1. hexagonal NbB$_{2}$, under an applied pressure of 6 GPa: PET-OMAD-S (machine-learned potential) isotropic shear modulus μ (Hill approximation) 203.4 GPa, VRH Young's modulus 484.1 GPa, elastic tensor component C$_{11}$ 560.1 GPa, elastic tensor component C$_{12}$ 115.0 GPa, elastic tensor component C$_{13}$ 160.9 GPa, elastic tensor component C$_{33}$ 372.2 GPa; vs measured: NbB2 (ε, AlB2 type, P6/mmm) at ambient pressure: Young's modulus 637 GPa
2. TaRu$_{2}$Ti (P4/mmm, no. 123): PET-OMat-S (machine-learned potential) isotropic shear modulus μ (Hill approximation) 70.41 GPa, VRH Young's modulus 191.4 GPa, elastic tensor component C$_{11}$ 326.3 GPa, elastic tensor component C$_{12}$ 159.6 GPa, elastic tensor component C$_{13}$ 190.0 GPa, elastic tensor component C$_{33}$ 304.1 GPa
3. LaKS$_{2}$ (R$\bar{3}$m, no. 166): PET-OMAD-S (machine-learned potential) isotropic shear modulus μ (Hill approximation) 19.30 GPa, VRH Young's modulus 49.25 GPa, ν (Hill average) 0.276, polycrystalline P-wave velocity 4.186 km/s, transverse sound velocity v$_{t}$ of the polycrystalline aggregate 2.330 km/s, elastic Debye temperature θ$_{D}$ 253.6 K
4. HfTaC$_{2}$ (P$\bar{3}$m1, no. 164): SevenNet-0 (machine-learned potential) isotropic shear modulus μ (Hill approximation) 129.2 GPa, VRH Young's modulus 330.8 GPa, elastic tensor component C$_{11}$ 401.9 GPa, elastic tensor component C$_{12}$ 132.4 GPa, elastic tensor component C$_{13}$ 156.7 GPa, elastic tensor component C$_{33}$ 609.2 GPa; vs measured: HfTaC2 (alloy, Fm-3m): Young's modulus 549 GPa (95.7% dense)
5. TaTiGe$_{2}$ (P4mm, no. 99): PET-MAD-S 1.6 (machine-learned potential) isotropic shear modulus μ (Hill approximation) 55.63 GPa, VRH Young's modulus 145.8 GPa, elastic tensor component C$_{11}$ 198.8 GPa, elastic tensor component C$_{12}$ 68.82 GPa, elastic tensor component C$_{13}$ 78.55 GPa, elastic tensor component C$_{33}$ 337.1 GPa
6. InScN2 (P3m1): GGA-PBE isotropic shear modulus μ (Hill approximation) 48.19 GPa, VRH Young's modulus 128.7 GPa, elastic tensor component C$_{11}$ 212.7 GPa, elastic tensor component C$_{12}$ 110.8 GPa, elastic tensor component C$_{13}$ 94.42 GPa
7. zircon-type VLuO$_{4}$ (I4$_{1}$/amd, no. 141): GGA-PBEsol isotropic shear modulus μ (Hill approximation) 54.87 GPa, VRH Young's modulus 146.4 GPa, elastic tensor component C$_{11}$ 268.3 GPa, elastic tensor component C$_{12}$ 56.06 GPa, elastic tensor component C$_{13}$ 92.76 GPa
8. NaCl-type LiH: PET-OMAD-S (machine-learned potential) isotropic shear modulus μ (Hill approximation) 37.60 GPa, VRH Young's modulus 84.45 GPa, elastic tensor component C$_{11}$ 87.02 GPa, elastic tensor component C$_{12}$ 12.49 GPa, elastic tensor component C$_{44}$ 37.83 GPa, maximum zone-centre vibrational frequency of the computational cell 986.3 cm-1; vs measured: shear modulus 35.9 GPa (polycrystal, 298 K, 6Li isotope, ultrasound), Young's modulus 78.1 GPa (polycrystal, 298 K, 6Li isotope, ultrasound), C11 65.31 GPa (single crystal, 298 K, natural Li isotopes, adiabatic), C12 15 GPa (single crystal, ultrasonic), C44 46.37 GPa (B1, single crystal, 298 K)
9. ordered Mg$_{0.5}$Zn$_{0.5}$O (P3m1, no. 156), (0001) in-plane biaxial strain of +1%: GGA-PBEsol isotropic shear modulus μ (Hill approximation) 41.91 GPa, VRH Young's modulus 113.2 GPa, elastic tensor component C$_{11}$ 195.1 GPa, elastic tensor component C$_{12}$ 109.8 GPa, elastic tensor component C$_{13}$ 98.63 GPa
10. In$_{3}$P$_{2}$As (P3m1, no. 156): PET-OMAD-S (machine-learned potential) isotropic shear modulus μ (Hill approximation) 29.36 GPa, VRH Young's modulus 75.94 GPa, elastic tensor component C$_{11}$ 107.6 GPa, elastic tensor component C$_{12}$ 41.48 GPa, elastic tensor component C$_{13}$ 34.59 GPa, elastic tensor component C$_{33}$ 114.6 GPa
11. zincblende GaAs, under an applied pressure of 1.5 GPa: GGA-PBEsol isotropic shear modulus μ (Hill approximation) 43.79 GPa, VRH Young's modulus 110.4 GPa, elastic tensor component C$_{11}$ 117.0 GPa, elastic tensor component C$_{12}$ 56.84 GPa, elastic tensor component C$_{44}$ 56.33 GPa; vs measured: GaAs (F-43m) at ambient pressure: shear modulus 46.6 GPa; GaAs (zinc blende, F-43m) at ambient pressure: C12 53.8 GPa (300 K), C44 59.4 GPa; GaAs (zincblende, F-43m) at ambient pressure: Young's modulus 120 GPa, C11 119 GPa (300 K, recommended value)
12. TiMoN2 (P-6m2): PET-OMat-S (machine-learned potential) isotropic shear modulus μ (Hill approximation) 201.9 GPa, VRH Young's modulus 498.7 GPa, elastic tensor component C$_{11}$ 573.8 GPa, elastic tensor component C$_{12}$ 183.7 GPa, elastic tensor component C$_{13}$ 165.6 GPa, elastic tensor component C$_{33}$ 644.6 GPa
13. CaCN$_{2}$ (R$\bar{3}$m, no. 166): PET-OMAD-S (machine-learned potential) isotropic shear modulus μ (Hill approximation) 15.74 GPa, VRH Young's modulus 43.98 GPa, elastic tensor component C$_{11}$ 98.01 GPa, elastic tensor component C$_{12}$ 37.20 GPa, elastic tensor component C$_{13}$ 52.30 GPa, elastic tensor component C$_{33}$ 203.0 GPa
14. diamond cubic Si: GGA-PBE isotropic shear modulus μ (Hill approximation) 62.66 GPa, VRH Young's modulus 152.2 GPa, elastic tensor component C$_{11}$ 153.1 GPa, elastic tensor component C$_{12}$ 56.82 GPa, elastic tensor component C$_{44}$ 74.74 GPa, maximum zone-centre vibrational frequency of the computational cell 502.5 cm-1; vs measured: shear modulus 65 GPa, Young's modulus 169 GPa (diamond, 298 K, in the (111) plane), C11 165.7 GPa (diamond cubic, single crystal, 300 K, picosecond acoustics phonon imaging), C12 64 GPa (single crystal, 300 K), C44 79.6 GPa (single crystal, 298 K, adiabatic)
15. ordered Hg$_{0.5}$Zn$_{0.5}$S (P6$_{3}$mc, no. 186): PET-OMat-S (machine-learned potential) isotropic shear modulus μ (Hill approximation) 22.68 GPa, VRH Young's modulus 60.09 GPa, elastic tensor component C$_{11}$ 83.48 GPa, elastic tensor component C$_{12}$ 43.02 GPa, elastic tensor component C$_{13}$ 38.61 GPa, elastic tensor component C$_{33}$ 108.6 GPa
16. TaZrC$_{2}$ (P4/mmm, no. 123): PET-OMAD-S (machine-learned potential) isotropic shear modulus μ (Hill approximation) 161.6 GPa, VRH Young's modulus 402.0 GPa, maximum zone-centre vibrational frequency of the computational cell 635.9 cm-1, E$_{mix}$ (ref. ZrC and TaC, both Fm$\bar{3}$m) -39.33 meV per atom, ν (Hill average) 0.244, polycrystalline P-wave velocity 6.738 km/s